Simulation summary

When wurtzite GaSb [P63mc] is calculated with HSE06, the calculated E_g is 0.60 eV. Experimentally, GaSb (P63mc) has a band gap of 0.84 eV (nanostructure, monochromated valence EELS onset).

When PbS4SnTa2 [P-3m1, No. 164] (1/1 superlattice) is calculated with rSCAN, the DOS within ~0.4 eV of E_F is 0.284 states/eV per atom.

When a sheet of NiBr2 (two layers, parallel, Br over Ni) is calculated with PBE+D3(BJ), the max. atomic spin moment m_s is 1.369 Bohr magnetons and the bilayer binding energy is 0.241 J/m^2.

When a sheet of CdCl2 (two layers, parallel, Cl over Cl) is calculated with HSE06@PBE, the VBM depth below vacuum is 8.91 eV.

We ran vdW-DF-cx on a sheet of Bi2Se2Te (two layers, turned 180°, Se over Se) and found that its VBM depth below vacuum is 5.79 eV.

When MgCdSe2 [I-42d] is calculated with PET-OMAD-S (machine-learned potential), the heat of formation is -0.89 eV per atom.

We ran LDA on N3Nb2Ta [Cm, No. 8] and found that its DOS within ~0.4 eV of E_F is 0.112 states/eV per atom.

We ran r2SCAN on Al2As2InP [P3m1, No. 156] and found that its a is 4.069 Å, its lattice parameter c is 9.959 Å, its ρ_calc is 4.065 g cm⁻³, its average nearest-neighbor distance is 2.439 Å and its mean bond length at the P site for 4-fold coordination is 2.481 Å.

We ran EAM (force field) on CoCu2Ni [P2/m, No. 10] (1/1 superlattice) and found that its modulus of rigidity (Hill average) is 60.12 GPa and its aggregate Young's modulus Y (VRH) is 157.9 GPa.

We ran rev-vdW-DF2 on a 2D slab of indium monoselenide (bilayer, parallel stacking, Se over In) and found that its E_vac − E_CBM is 4.99 eV.

We ran MACE-MPA-0 (machine-learned potential) on hexagonal lanthanum chloride and found that its heat of formation is -2.57 eV per atom. In the lab, it shows a formation enthalpy of -263.6 kcal/mol (298 K).

When a 2D slab of platinum diselenide is calculated with HSE06, the calculated smallest valence-to-conduction band gap at the same k-point is 2.259 eV.